{"formula": "Hf3AlB8", "sg": "P6/mmm", "xc": "r²SCAN", "volume [Å³ per atom]": 9.6}
{"formula": "rutile titanium dioxide", "xc": "r2SCAN+U+rVV10", "formation energy [eV per atom]": -3.30, "expt.": "formation enthalpy -943.9 kJ/mol (298 K, CODATA review of thermochemical data)"}